When Sn3S4 (P21/c, No. 14) is calculated with G₀W₀@r2SCAN (with r2SCAN's spin-orbit coupling added), the computed least direct gap by G0W0 with spin-orbit coupling is 1.57 eV and the computed excess of the least direct gap over the band gap by G0W0 with spin-orbit coupling is 0.11 eV. We ran the study of adsorption in HSE06 (starting from r2SCAN's structures) on the (11-21) surface of SnRhHf (P-62m, No. 189) and found that its adsorption energy of H by HSE06 is -0.887 eV. Experiment gives CuZr (amorphous) a bulk modulus of 121.5 GPa (ultrasonic velocity). When CuZr (P21/m, No. 11) is calculated with r2SCAN+rVV10, the bulk modulus is 128 GPa. We ran DFT-r2SCAN on the (131) surface of Ta5ZrC6 (C2/m, No. 12) and found that its surface energy is 1.73 J/m2. When Bi2Sr3Se6 (R-3m, No. 166) is calculated with DFT-HSE06, the computed least direct gap is 1.24 eV. When PtLa4O8 (C2/m, No. 12) is calculated with r2SCAN+U+rVV10, the density is 7.62 g/cm³ and the energy above competing phases is 80 meV/atom. When thortveitite-type Cd2As2O7 (C2/m) is calculated with DFT-r2SCAN, the density is 5.34 g/cm³, the energy above competing phases is 7 meV/atom and the cohesive energy is 3.94 eV/atom. We ran an optimally tuned hybrid (PBE-based) on ordered Mg0.2Zn0.8S (P3m1, No. 156) and found that its tuned share of exact exchange at short range is 42.3 % and its spread of the Wannier function that it's tuned on is 1.96 Å². When the (213) surface of Cu2AgSbTe4 (I-42m, No. 121) is calculated with r2SCAN+rVV10, the surface energy is 0.45 J/m2. When Ga2BaTe2Se2 (Cccm, No. 66) is calculated with r2SCAN+rVV10, the formation energy is -1.08 eV/atom. When Ru8La3B6 (Fmmm, No. 69) is calculated with DFT-PBEsol, the formation energy is -0.43 eV/atom. When Ta3ZrC4 (Cmmm, No. 65) is calculated with DFT-r2SCAN, the shear modulus is 222 GPa and the Young's modulus is 538 GPa. We ran r2SCAN+rVV10 on ordered Mg0.5Hg0.5Te (P-4m2, No. 115) and found that its computed least direct gap is 1.02 eV. When pyrochlore yttrium hafnate is calculated with G₀W₀@r2SCAN (with r2SCAN's spin-orbit coupling added), the computed excess of the least direct gap over the band gap by G0W0 with spin-orbit coupling is 0.00 eV. We ran DFT-r2SCAN on Sb3AsSe6 (R3) and found that its magnetic moment is 0.00 μB/atom. When Cd2Zr4O (C2/m, No. 12) is calculated with DFT-r2SCAN, the shear modulus is 47 GPa and the Young's modulus is 125 GPa. When GaEr3S6 (Pnnm, No. 58) is calculated with DFT-r2SCAN, the formation energy is -1.96 eV/atom. When K2GeAs2 (Ibam) is measured, the volume is 30.58 Å³/atom (diffraction). We ran r2SCAN+rVV10 on K2GeAs2 (Ibam, No. 72) and found that its volume is 30.2 Å³/atom. When Cd2SnO4 (R-3) is calculated with DFT-r2SCAN, the formation energy is -1.40 eV/atom. When the (201) surface of AuLaSb2 (P4/nmm, No. 129) is calculated with r2SCAN+rVV10, the work function is 4.07 eV. When SnAu2Mg3 (P-3m1, No. 164) is calculated with DFT-r2SCAN, the density is 8.42 g/cm³, the energy above competing phases is 95 meV/atom, the cohesive energy is 2.94 eV/atom and the states at Fermi level is 0.27 per eV per atom. We ran r2SCAN+rVV10 on NiAs-type VP (P63/mmc) and found that its magnetic moment is 0.00 μB/atom. We ran r2SCAN+rVV10 on Sr2PtGa (R3m) and found that its bulk modulus is 27 GPa. We ran DFT-r2SCAN on the (112) surface of NdAu2Al2 (P4/nmm) and found that its surface energy is 1.23 J/m2.